Simulation summary

Ba2Zn2Al (Immm); DFT-LDA; min. optical phonon freq. at Γ (imag. as negative) 62.69 cm^-1
ScZrNi2 (Fm-3m), using the ScZrRu2 cell parameters; TM; total magnetic moment per atom 0.00 μB/atom
HgSn2ZnSe4 (C2/m); DFT (PBEsol); min. optical phonon freq. at Γ (imag. as negative) 43.93 cm^-1
tungsten diboride (Pmmn); HSE06 hybrid DFT (remark: doubtful: it includes the strain energy of another functional's geometry); E_f -0.36 eV per atom
Pb3STeSe (C2/m); DFT (PBEsol); polycrystalline transverse sound velocity 1.856 km/s; θ_D from elastic constants 200.0 K
theta-alumina (C2/m), pressurized to 3 GPa; r2SCAN meta-GGA; computed lowest direct bandgap 6.020 eV; vs experiment: Al2O3 (alpha (corundum), R-3c) at ambient pressure: optical gap 8.7 eV (optical absorption)
HfZr4S3Se7 (P3m1); r2SCAN meta-GGA; m_e* 0.58 m₀
In5AlP4Sb2 (P3m1), ε_[1-100] = +0.75%, uniaxial; r²SCAN+D3(BJ)-ATM+SOC; ΔE vs. the undeformed cell 0.386 meV per atom; uniaxial stress (tension positive) 0.595 GPa
Na3TeF (Pm-3m); DFT-LDA; mean atomic volume 19.1 Å^3/atom
MgAgPtZn (F-43m); r2SCAN meta-GGA; E_f -0.47 eV per atom
PSe2 (C2); MACE-MPA-0+D3(BJ) (machine-learned potential) (remark: doubtful); mean atomic volume 26.4 Å^3/atom
CaLaAuGa (F-43m); r2SCAN meta-GGA; E_f -0.72 eV per atom
CrIr3 (Pm-3m); v2-sregTM; total magnetic moment per atom 0.33 μB/atom
LaSbO4 (C2/c); DFT (PBEsol); min. optical phonon freq. at Γ (imag. as negative) 73.67 cm^-1; average high-frequency dielectric constant 4.522; directionally averaged long-wavelength refractive index 2.127
zinc-blende ZnSe (F-43m); DFT (PBEsol); polycrystalline transverse sound velocity 2.312 km/s; θ_D from elastic constants 273.4 K; vs experiment: transverse speed of sound 2.46 km/s, Debye temperature 271 K (zincblende, calorimetric, low-temperature limit)
Ce2Ru2Zn (Immm); MACE-MPA-0 (machine-learned potential); min. optical phonon freq. at Γ (imag. as negative) 57.29 cm^-1
Ir4Ga4AlB (C2/m); PET-OMAD-S (machine-learned potential); G_H 61.81 GPa; E_VRH 166.1 GPa; Poisson's ratio (Hill) 0.343; aggregate compressional wave velocity V_P 4.547 km/s; polycrystalline transverse sound velocity 2.221 km/s; θ_D from elastic constants 305.4 K
SbScO3 (R3m); SOGGA11 (remark: doubtful); harmonic mean of the directional hole effective masses 3.153 m₀
Li2TiCrS4 (P2/m); optB86b-vdW (remark: doubtful); electronic DOS in a window of about ±0.2 eV centered on the Fermi energy 0.480 states/eV per atom; near-E_F spin polarization -48.81 %; highest spin magnetic moment among all atomic sites 2.747 Bohr magnetons
Cu2ZnSiS2Te2 (C2), -0.75% biaxial strain in the (001) plane; vdW-DF-cx; computed lowest direct bandgap 0.803 eV
ZnTlAlSe2STe (P1); PET-OMat-S (machine-learned potential); E_f -0.53 eV per atom
Hf3TiSe5Te3 (P3m1), pressurized to 8 GPa; rVV10; mean atomic volume 23.1 Å^3/atom
manganese ditelluride (P63/mmc); DFT-LDA (remark: not the ground state); bulk modulus B_0 36 GPa; vs experiment: MnTe2 (pyrite, Pa-3): bulk modulus 32.4 GPa
Cu2CdIn2Se5 (Cm); MACE-MPA-0+D3(BJ) (machine-learned potential); G_H 16.30 GPa; E_VRH 44.62 GPa; Poisson's ratio (Hill) 0.369; aggregate compressional wave velocity V_P 3.712 km/s; polycrystalline transverse sound velocity 1.693 km/s; θ_D from elastic constants 193.7 K
fluorite calcium fluoride, shear strain of +2.25% between the [001] and [110] directions; r2SCAN meta-GGA (remark: without LO-TO splitting); ω_max(Γ) 330 cm^-1; vs experiment: unstrained CaF2 (fluorite, Fm-3m): highest zone-centre phonon 323 cm⁻¹ (single crystal, 300 K, Raman spectroscopy)
wurtzite cadmium selenide, ε_[11-20] = -2.25%, uniaxial; r2SCAN meta-GGA; mean atomic volume 28.7 Å^3/atom; vs experiment: unstrained CdSe (P63mc): volume 28.05 Å³/atom (diffraction)
Au3Li (P4/mmm), using the Au3Zn cell parameters; PET-OMAD-S (machine-learned potential) (remark: without LO-TO splitting); ω_max(Γ) 378 cm^-1
InBiTe2 (R3m); r2SCAN meta-GGA (remark: without LO-TO splitting); ω_max(Γ) 124 cm^-1
Rh2Co3Ni (C2/m), ε_[001] = +2%, uniaxial; AM05; electronic DOS in a window of about ±0.2 eV centered on the Fermi energy 1.394 states/eV per atom; near-E_F spin polarization -28.32 %; highest spin magnetic moment among all atomic sites 1.828 Bohr magnetons
Cd3In3Bi3SeS2 (Cm); r2SCAN meta-GGA; min. optical phonon freq. at Γ (imag. as negative) 28.88 cm^-1
P8Se3S (Cm); r²SCAN+rVV10; m_e* 0.23 m₀
OsOBr2 (Immm); r²SCAN+D3(BJ); min. optical phonon freq. at Γ (imag. as negative) 87.86 cm^-1